Au4Li in I4/mmm, on the lattice of Au4Cu | DFT (LDA) | average DOS within approximately ±0.2 eV of the Fermi level 0.314 states/eV per atom
cassiterite (O$_2$Sn), (110)-plane biaxial strain: -2% | PET-OMat-S+D3(BJ) (machine-learned potential) | V/N 12.0 Å3/atom; vs experiment: unstrained O2Sn (P42/mnm): volume = 11.92 Å³/atom (diffraction)
tetragonal BaNNa in I4mm | hybrid DFT (HSE06) | calculated bandgap 0.97 eV
monoclinic GaInSb$_6$Y$_4$ in Cm | DFT (r2SCAN) | V/N 35.0 Å3/atom
orthorhombic FHO in P2$_1$2$_1$2$_1$ | HSE06+D3 | calculated direct gap E$_g$,dir 6.446 eV
monoclinic Au$_4$HfMn in C2/m, strained +4.5% in shear between [010] and [100] | DFT (r2SCAN) | lowest q = 0 optical phonon frequency ν$_{opt}$ (minus sign if imaginary) 64.40 cm^-1
monoclinic CsGe$_2$H$_6$Na in Pm | TASK | m$_e$* 1.04 m_0
orthorhombic CCaO$_3$ in Imm2 | DFT (PBEsol) | V/N 11.7 Å3/atom; vs experiment: CCaO3 (R-3c): volume = 12.27 Å³/atom (diffraction)
tetragonal La$_4$O$_4$PbSn$_3$ in I4mm | DFT (PBEsol) | B$_0$ 65 GPa
Li2CdGeS2Se2 in C2 | PET-OMAD-S (machine-learned potential) | Hill-averaged shear modulus G$_H$ 16.16 GPa | E$_{Hill}$ 42.65 GPa | isotropic Poisson ratio (VRH) 0.320 | v$_L$ (polycrystal) 3.945 km/s | v$_t$ (polycrystal) 2.030 km/s | Debye temperature from elastic wave velocities 240.5 K
triclinic AsNa$_2$PS$_4$ in P1 | DFT (r2SCAN) | static relative permittivity 7.4
BaCa4Te5 in C2/m | DFT (r2SCAN) (remark: without LO-TO splitting) | highest phonon wavenumber at q = 0 (without LO–TO splitting) 194 cm^-1